First-principles data

With r2SCAN, we obtain for Hf3GeCN (P-3m1) an average volume per atom of 14.3 Å³ per atom.

With r2SCAN, we obtain for MgIr3B4 (Cmcm) an average volume per atom of 10.7 Å³ per atom.

Calculations on LuNiSn (Pnma) with r2SCAN yield an average volume per atom of 19.2 Å³ per atom.

Calculations on CoSn4 (Fdd2) with r2SCAN yield an average volume per atom of 23.9 Å³ per atom.

With r2SCAN, we obtain for V12ZnGe3 (Pmmm) an average volume per atom of 13.5 Å³ per atom.

With r2SCAN+rVV10, we obtain for alpha-PtO2 (P6_3mc) an average volume per atom of 11.6 Å³ per atom.

Calculations on C18H16IS8 (P-1) with r2SCAN+rVV10 yield an average volume per atom of 12.2 Å³ per atom. In the lab, it shows a volume of 12.78 Å³/atom (293 K, diffraction).

Calculations on CuPO4 (I-4) with r2SCAN yield an average volume per atom of 11.8 Å³ per atom.

Calculations on Sr2Cu6As3 (P-62m) with r2SCAN yield an average volume per atom of 19.2 Å³ per atom.

With r2SCAN, we obtain for RbLiPa2S5 (I4/mcm) an average volume per atom of 23.1 Å³ per atom.

Calculations on PtCu2Au (Fm-3m) with r2SCAN yield an average volume per atom of 13.9 Å³ per atom.

Calculations on EuCu2Si2 (I4/mmm) with r2SCAN yield an average volume per atom of 16.4 Å³ per atom.